Computed values

formula & space group & system & functional & remark & result & observed \\
\hline
Li$_{3}$Ti$_{8}$O$_{16}$ & No. 115 & neutral O-site vacancy (VO) (site 2 of 4), 27-atom supercell & DFT-PBE & - & density of states within about 0.4 eV of the Fermi level 0.379 states/eV per atom & - \\
OsSbS & No. 14 & (0 0 1) facet, film thickness 5.8 Å & PET-OMat-S (machine-learned potential) & - & surface energy 1.12 J/m² & - \\
Cd$_{3}$HgSeS$_{3}$ & No. 6 & - & PW91 & doubtful: it includes the strain energy of another functional's geometry & energy of mixing from Cd3HgSe4 and Cd3HgS4 in the Pm structure 8.803 meV/atom & - \\
CdO & Fm-3m & (110) surface, 15.2 Å film & DFT-PBEsol & doubtful: it includes the strain energy of another functional's geometry & surface energy 1.35 J/m² & CdO (Fm-3m): mean surface energy 0.5 J/m² (rough surface enthalpy from heat of dissolution of powder, heat of solution calorimetry) \\
diamond-cubic Ge & - & - & PET-OMat-S (machine-learned potential) & - & shear modulus (Hill average) 41.73 GPa; Young's modulus (Hill average) 100.1 GPa; elastic constant C11 96.02 GPa; elastic constant C12 35.33 GPa; elastic constant C44 51.66 GPa; Poisson's ratio (Hill average) 0.200 & shear modulus 55.3 GPa, Young's modulus 130 GPa, C11 129 GPa (single crystal, 300 K), C12 49.23 GPa, C44 67.1 GPa (diamond structure), Poisson's ratio 0.28 \\
SrTiNi2Sb2 & R3m & (11-20) surface, 4.3 Å film & DFT-PBE & - & ionization potential 3.65 eV & - \\
GaTe & - & sheet & DFT-PBEsol & - & electron affinity 3.96 eV & - \\
WC-type NbN & P-6m2 & (11-20) surface, 4.4 Å film & DFT (LDA) & - & work function 4.10 eV & NbN (phase not stated): work function 3.92 eV \\
LaYO$_{3}$ & No. 156 & (11-20) facet, film thickness 7.6 Å & HSE06@PBE & - & ionization potential 5.39 eV & - \\
Pd2TeSeS2 & No. 4 & - & B3LYP & doubtful: it includes the strain energy of another functional's geometry & energy of mixing from PdSeS and PdTeS in the Pca21 structure 7.500 meV/atom & - \\
delafossite CuScO$_{2}$ & No. 166 & - & DFT-HSE06 & - & computed widest gap near the Fermi level 3.699 eV; computed gap between filled and empty levels 3.699 eV & optical gap 3.88 eV (3-layer polytype, powder, UV-vis absorption spectra) \\
SrCo2As2 & I4/mmm & - & DFT-r2SCAN & - & density of states within about 0.2 eV of the Fermi level 0.559 states/eV per atom; spin polarisation near the Fermi level 20.52 %; largest spin moment on one atom 0.700 μB & - \\
GaAl$_{2}$N$_{3}$ & No. 44 & - & MACE-MPA-0+D3(BJ) (machine-learned potential) & - & volume 10.8 Å³ per atom & - \\
Li2TaNbO6 & R3 & Mo substituting for Nb, 1 in 4 & DFT-r2SCAN & - & computed widest gap near the Fermi level 2.714 eV; computed gap between filled and empty levels 0.000 eV & - \\
Hf$_{2}$Ti$_{7}$ & No. 38 & (0 1 0) facet, film thickness 6.8 Å & DFT (LDA) & - & work function 4.54 eV & - \\
GaAlNAs & P3m1 & (11-20) surface, 5.4 Å film & DFT-PBE & - & computed band gap 0.48 eV & - \\